First-principles data

According to DFT (PBE), a neutral antimony-on-tellurium antisite defect (3-fold site) in a sheet of diantimony tritelluride (under -2% of biaxial strain in its plane, 45-atom cell) has an electron work function of 4.9 eV. At the DFT (PBE) level, the (100) face of tetragonal TaNbN (P4/nmm, #129) (7.9 Å film) shows a surface energy of 2.4 J/m². According to MACE-MPA-0 (machine-learned potential), orthorhombic Ti2NbVSi8 (C222, #21) has a volume of 14 Å³/atom. According to HSEsol, the (11-20) face of trigonal Cd2SeTe (P3m1, #156) (4.5 Å film) has an ionisation energy of 6.3 eV. According to DFT (PBE), the (001) face of orthorhombic Fe3Ni2 (Immm, #71) (6.7 Å film) has an electron work function of 4.4 eV. At the DFT-LDA level, CsVF4 (P-62m) shows a near-Fermi-level density of states (DOS, window half-width ≈ 0.4 eV) of 0.475 states/eV per atom, a spin polarization around the Fermi energy of 99.92 % and a max. atomic spin moment ms of 1.444 μB. According to DFT (PBEsol), the (101) face of tetragonal barium iron arsenide (11.4 Å film) (remark: doubtful) has an electron work function of 4.2 eV. When BaFe2As2 (122-type iron arsenide, I4/mmm) is measured, the work function is 1.8 eV ((001) face, photoemission spectroscopy). According to r2SCAN+rVV10, a free-standing 2D crystal of trigonal ZrPI (P3m1, #156) (2 layers) has a cleavage energy Ecl of 0.4 J/m². According to DFT (PBEsol), rhombohedral GaAlPSb (R3m, #160) has a K0 of 66 GPa. At the PBE+D3(BJ) level, a sheet of Sb2SSeTe (P21/m) (1 layer) shows a mh* (harmonic average over directions) of 0.313 m0. According to DFT (PBE), a neutral hydrogen-site vacancy (1-fold site) in tetragonal KCuH3 (I4/mcm, #140) (30-atom cell, from the pure elements) has a formation energy E_f of 0.2 eV. According to DFT (PBE), AuIn2Sn2 (Aea2) (remark: doubtful: it includes the strain energy of another functional's geometry) has a formation energy of -0.1 eV per atom.